DFT results

Bi2Pd2Ni (P-6m2) | r2SCAN | ΔEf: -0.10 eV per atom
TlRbTe2 (I4/mcm) | PBE | computed VBM–CBM gap: 0.25 eV
PdMnTe (P4/nmm) | r²SCAN+rVV10 | B0: 82 GPa
orthorhombic NaClO4 (Cmcm) | HSE06 | computed VBM–CBM gap: 7.99 eV
Cu2CaLiP2 (P-3m1) | r2SCAN | net magnetic moment μ: 0.00 μB per atom
Ge2As4Te3 (P-3m1) | r²SCAN+rVV10 | crystallographic density Dx: 5.83 g cm⁻³ | E_hull (compound itself excluded from the hull): 54 meV/atom | E_coh per atom: 3.08 eV per atom | D(EF): 0.02 per eV per atom
VNa2RbO4 (I-42m) | r2SCAN | volume per atom: 15.6 Å^3/atom
Fe2Ba3O8 (C2/m) | r2SCAN | ΔEf: -2.20 eV per atom
Nb2CoB2 (P4/mbm), double counting: fixed, kelvin: 600 | PBEsol+DMFT at 600 K with a fixed double counting | magnetic-ion share of the DMFT DOS at the gap edge where that share is smaller (0 if gapless or if a wide band sets the gap): 0.0 %
OsRe3Zr2 (P63/mmc) | PBE | shear elastic modulus: 71.7 GPa | E: 197 GPa
PbNiF8 (R-3) | r2SCAN | net magnetic moment μ: 0.00 μB per atom
MoCrMgO4 (Imma) | r²SCAN+U | net magnetic moment μ: 0.00 μB per atom
FeBaBO4 (P312) | r²SCAN+U | net magnetic moment μ: 0.00 μB per atom
VFeCoO5 (C2/m) | r²SCAN+U | current spin polarization P (maximized over direction): 0.0 % | maximum altermagnetic splitting ΔE_max: 0.00 eV | average altermagnetic spin splitting: 0.000 eV | energy of the lowest non-altermagnetic order relative to the lowest altermagnetic order: -29.5 meV per magnetic atom
CsCl-type CdLa | r2SCAN | maximum magnetic moment on an individual atom: 0.21 μ_B | magnetisation μ0M: 0.09 T | unsigned degree of spin polarisation at EF: 33 % | energy of the lowest non-ferromagnetic order relative to the ferromagnetic state: 14 meV per magnetic atom
Bi2OCl2F2 (P21/m), (001) face | r²SCAN+rVV10 | γ_surf: 0.27 J/m2
MnS2 (P21/m) | PBE | volume per atom: 21.5 Å^3/atom; vs observed: MnS2 (Pa-3): volume 18.76 Å³/atom (diffraction)
InRbO2 (R-3m) | an optimally tuned hybrid with spin-orbit coupling | computed VBM–CBM gap: 4.32 eV
ZrLa2S5 (Pbam) | r2SCAN (remark: the crystal is unstable) | energy to release solid elemental sulfur: 1.77 eV per S atom
SnPt2S6 (P-31m) | HSE06+D3 | computed direct gap Eg^dir: 1.77 eV | crystallographic density Dx: 6.63 g cm⁻³
PdCsF3 (P63/mmc) | r2SCAN | crystallographic density Dx: 5.06 g cm⁻³ | E_coh per atom: 3.54 eV per atom
BiY2S3Cl3 (Pmmn) | r²SCAN+D4 | ΔEf: -1.95 eV per atom
Mo3LiSe3 (Pmna) | HSE06 | computed direct gap Eg^dir: 0.42 eV
ScBaS2Cl (Pnma) | HSE06 | computed direct gap Eg^dir: 2.05 eV